With HSE06@PBE, we obtain for the (0 0 1) m-hafnium dioxide surface (10.3 Å thick film) an ionization potential of 8.3 eV.

Calculations on the (11-20) surface of In2NAs (P3m1) (7.7 Å film) with PBEsol yield an ionization potential of 4.9 eV.

With revPBE, we obtain for the (0001) trigonal Cu2Co surface (P-3m1, #164) (6.3 Å thick film) a work function of 4.7 eV.

Calculations on the (1 1 0) zincblende tantalum(IV) carbide surface (10.2 Å thick film) with PBEsol yield a density of states within about 0.2 eV of the Fermi level of 0.418 states/eV per atom.

Calculations on tetragonal BiNb (I4_1md, #109) with PBE yield a volume of 23 Å³ per atom.

With optB88-vdW, we obtain for a N(C) center in tetragonal ordered Si1.5Ge0.5C (I-4m2, #119) (1 of 10 replaced) a density of states within about 0.4 eV of the Fermi level of 0.206 states/eV per atom.

Calculations on a sheet of WMoS3Se (Cm) (1 layer) with PBE+D3(BJ) yield a calculated band gap of 1.8 eV.

With PBEsol, we obtain for a Sb(S) center in cubic ordered CdS0.75Se0.25 (P-43m, #215) (1 of 12 replaced) (remark: doubtful: the moment doesn't fit the electron count, so bands are partly filled on this k-mesh) a net spin moment of the cell of 0.539 μB and a largest spin moment on one atom of 0.105 μB.

Calculations on FeNiSe2 (P-3m1) with PBE yield an elastic Debye temperature of 302.9 K.

With rSCAN, we obtain for a sheet of WMoS4 (under +1% of biaxial strain in its plane) an electron affinity of 4.3 eV.

With HSE06@PBE, we obtain for the (11-20) trigonal Zn2CdS2Se surface (P3m1, #156) (3.9 Å thick film) a calculated band gap of 3.5 eV.

Calculations on a neutral S(Mo) center (next to 6 Se) in trigonal Mo2W2S3Se5 (P3m1, #156) (36-atom supercell, elemental reference states) with rev-vdW-DF2 (remark: doubtful: it includes the strain energy of another functional's geometry) yield a defect formation energy of 4.8 eV.

With PET-OMAD-S+D3(BJ) (machine-learned potential), we obtain for Sb2STe2 (R3m) an energy of formation of -0.2 eV per atom.

Calculations on the (0 1 0) orthorhombic ordered Sn0.5Si0.5O2 surface (Cmmm, #65) (12.8 Å thick film) with LDA yield a mean distance to the nearest neighbour of 1.837 Å, a distance between the film's outermost nuclei of 12.03 Å and a shortest distance between two atoms of 1.737 Å.

With PBEsol, we obtain for the (11-20) surface of LiAlS2 (R3m) (7.5 Å film) a calculated band gap of 2.5 eV.

Calculations on a neutral Te-on-S antisite (next to 4 Zn) in BeZn2S2Te (Imm2) (30-atom cell) with HSE06@PBE yield a calculated widest gap near the Fermi level of 2.247 eV and a calculated gap between filled and empty levels of 2.247 eV.

Calculations on a neutral V(Ti) center in orthorhombic ordered Zr0.5Ti0.5Si (Pmc2_1, #26) (32-atom supercell, elemental reference states) with PET-MAD-S 1.6 (machine-learned potential) yield a defect formation energy of 3.2 eV.

With PBEsol, we obtain for the (11-20) rhombohedral AgCuBr2 surface (R3m, #160) (8.1 Å thick film) an ionization potential of 5.4 eV.

With PBE, we obtain for a Sr(Na) center (site 2 of 2) in monoclinic InAlNa2Si4O12 (C2, #5) (1 of 4 replaced) a lattice constant a of 9.864 Å, a lattice constant b of 9.090 Å, a lattice constant c of 5.402 Å, a mean distance from the doped site to its 6 nearest neighbours of 2.512 Å and a change in volume per atom of 3.261 %.

With PBE, we obtain for monoclinic SnSiGe2S8 (C2, #5) a mean electron mass of 0.50 electron masses.

With r2SCAN+rVV10, we obtain for a sheet of NiBr2 (R-3m) (1 layer) a net moment of 0.7 μB per atom.

In experiments on bulk YNbO4 (monoclinic fergusonite, C2/c), the band gap is 4.55 eV (powder, UV-vis diffuse reflectance). Calculations on the (1 0 0) surface plane of monoclinic YNbO4 (yttrium orthoniobate) (P2_1, #4) (15.3 Å thick film) with PBE yield a calculated smallest direct gap of 2.663 eV.

Calculations on BiCl3 (Pm-3m) with HSE06@PBE yield a calculated band gap of 1.7 eV.

With MACE-MPA-0 (machine-learned potential), we obtain for the (11-20) trigonal CSi3 surface (P3m1, #156) (5.0 Å thick film) a surface energy of 1.0 J/m².